DFT results

Task: estimate the PBEsol result for a (010)-oriented Ti₂W₃NbC₆ surface [No. 12] (13.8 Å thick film).
Answer: average nearest-neighbour interatomic distance 2.118 Å, vertical distance between the film's topmost and bottommost nuclei 12.41 Å and minimum distance between any two atoms 2.023 Å

When bulk KO3Cl (P21/m) is measured, the band gap is 8.0 eV (reflection and photoemission yield spectra).
Task: estimate the r²SCAN result for a (010)-oriented monoclinic KO₃Cl surface [No. 11] (8.4 Å thick film).
Answer: calculated band gap 5.7 eV

Q: What does PBE give for Hf incorporated on the Ti sublattice (HfTi) (site 1 of 2) in Ti₃ZrO₈ [No. 21] (on 1 of 9 sublattice sites) (remark: doubtful)?
A: The substitution energy is -1.4 eV.

Q: What does HSE06@PBE give for neutral Sb on the P site (SbP) in GaInAlPSb₂ [No. 4] (cell size N_atoms = 24)?
A: The calculated largest eigenvalue gap in the neighborhood of the Fermi level is 0.846 eV and the calculated energy of the lowest unoccupied state relative to the highest occupied state is 0.846 eV.

Task: estimate the PET-OMAD-S+D3(BJ) (machine-learned potential) result for Al₄As₃P [No. 215].
Answer: longitudinal wave velocity of the polycrystalline aggregate 6.021 km/s, aggregate shear-wave velocity V_S 3.259 km/s and θ_D from the mean sound velocity 388.6 K

Q: What does rev-vdW-DF2 give for a 2D sheet of Sb₆Se₂Te₇ [No. 12] (thickness 1 layer)?
A: The E_f is -0.1 eV/atom.

Q: What does PBE give for N substituting for O in cubic SrZrO3 [Pm-3m] (8.33% N)?
A: The a-axis lattice constant is 4.186 Å, the doped-site bond distance d_avg, averaged over the 2 nearest neighbours is 2.098 Å and the change in cell volume per atom is 0.932 %.

Q: What does PBE+D4 give for Cu₂AuAsSe₃S [No. 8]?
A: The calculated band gap is 0.0 eV.

Task: estimate the PBEsol result for In incorporated on the Si sublattice (InSi) (site 1 of 2) in SnSi₃O₈ [No. 5] (on 1 of 6 sublattice sites).
Answer: net spin magnetisation per cell 1 Bohr magnetons and largest on-site spin moment 0.134 Bohr magnetons

As measured, Mo0.25W0.75S2 (alloy, P63/mmc) has an optical gap of 1.9 eV (1 layer, reflectance contrast at room temperature).
Task: estimate the HSE06@PBE result for neutral S on the W site (SW) (site 2 of 2) in MoW₃S₈ [No. 187] (cell size N_atoms = 48) (remark: doubtful).
Answer: calculated largest eigenvalue gap in the neighborhood of the Fermi level 0.502 eV

Q: What does LDA give for a (110) surface slab of HfC (about 14 Å thick, with zirconium in place of the outermost hafnium)?
A: The work function Φ is 3.7 eV.

Q: What does PET-OMat-S (machine-learned potential) give for a (110)-oriented GaLiNaH₂ surface [No. 107] (8.5 Å thick film)?
A: The surface formation energy is 0.2 J/m².

Q: What does PBE+D3(BJ) give for a 2D sheet of MoNbSe₄ [No. 51] (number of layers: 2)?
A: The work function Φ is 5.5 eV.

Q: What does mBJ give for TiSi₃O₈ [No. 71]?
A: The calculated largest eigenvalue gap in the neighborhood of the Fermi level is 3.112 eV and the calculated energy of the lowest unoccupied state relative to the highest occupied state is 3.112 eV.

Measurements on NbNaO3 (orthorhombic perovskite, Pbcm) find a formation enthalpy of -1299 kJ/mol (powder, 298 K, oxide melt solution calorimetry with thermochemical cycle).
Task: estimate the SevenNet-0+D3(BJ) (machine-learned potential) result for ilmenite-type NbNaO₃.
Answer: E_f -2.5 eV/atom

Task: estimate the PBEsol result for Se on a lattice site (SeTe) (site 1 of 2) in Te [No. 123] (12.5% Se-doped).
Answer: DOS within ~0.4 eV of E_F 0.553 states/eV per atom

When CdCl2 (R-3m) is measured, a = 3.85, c = 17.46 Å (CdCl2 type) and the density is 4.08 g/cm³.
Q: What does PBE+D3(BJ) give for CdCl₂ [No. 166]?
A: The a-axis lattice constant is 3.864 Å, the cell parameter along the c axis is 17.56 Å, the ρ is 4.021 g/cm³, the average nearest-neighbour interatomic distance is 2.657 Å and the mean layer spacing is 5.855 Å.

Q: What does r²SCAN+SOC give for a (101̄0)-oriented NbMoAs₂ surface [No. 164] (11.5 Å thick film)?
A: The DOS within ~0.2 eV of E_F is 0.518 states/eV per atom.

Task: estimate the HSE06@PBE result for a (112̄0)-oriented AlInN₂ surface [No. 160] (6.6 Å thick film).
Answer: E_vac − E_CBM 4.1 eV

Q: What does MEAM (force field) give for Al₄Co [No. 166] (remark: without LO-TO splitting)?
A: The maximum zone-center phonon frequency (no LO-TO splitting) is 343 1/cm.

Q: What does PBE give for a (112̄0)-oriented In₃As₂Sb surface [No. 156] (8.8 Å thick film)?
A: The VBM depth below vacuum is 4.8 eV.

Q: What does vdW-DF-C09 give for the (11-20) surface of MgAl2 [P-3m1] (5.9 Å film) (remark: doubtful)?
A: The DOS within ~0.2 eV of E_F is 0.488 states/eV per atom.

Task: estimate the RPBE result for a (010)-oriented MoW surface [No. 65] (8.9 Å thick film).
Answer: DOS within ~0.2 eV of E_F 0.799 states/eV per atom

Task: estimate the r²SCAN result for a (001)-oriented Sc₂AlN₃ surface [No. 139] (19.6 Å thick film).
Answer: surface formation energy 1.1 J/m²

Task: estimate the PBE result for the (010) surface of Zn2NCl [Pna21] (10.9 Å film) (remark: doubtful: it includes the strain energy of another functional's geometry).
Answer: surface formation energy 0.8 J/m²

Q: What does r²SCAN give for the neutral Sb vacancy (VSb) in RuSbAs [No. 31] (biaxially strained by -1% in the (010) plane (ordered-cell indices), supercell of 24 atoms, chemical potentials of the pure elements) (remark: doubtful: it includes the strain energy of another functional's geometry)?
A: The defect formation energy is 2.7 eV.

Task: estimate the PBEsol result for MgCr2Se4 [Fd-3m].
Answer: ρ 4.943 g/cm³, average nearest-neighbour interatomic distance 2.521 Å, a-axis lattice constant 10.61 Å and mean interatomic distance between magnesium and its 4 nearest neighbouring atoms 2.545 Å

Q: What does PBEsol give for ZrHfCN [No. 160]?
A: The E_f is -1.5 eV/atom.

Q: What does PBEsol give for a (101̄0) surface slab of AlN (around 8 Å in thickness)?
A: The VBM depth below vacuum is 5.7 eV.

Q: What does HSE06@PBE give for a 2D sheet of r-BN (number of layers: 4) (remark: doubtful)?
A: The VBM depth below vacuum is 6.7 eV.

Task: estimate the PBE+D3 result for a (110)-oriented MgTe surface [No. 216] (20.7 Å thick film) (remark: doubtful: it includes the strain energy of another functional's geometry).
Answer: surface formation energy 0.5 J/m²

In the lab, InSe (layered, R3m) shows an electron affinity of 4.45 eV (few layers).
Task: estimate the LDA result for a sheet of monoclinic InSe [C2/m] (2 layers).
Answer: E_vac − E_CBM 4.2 eV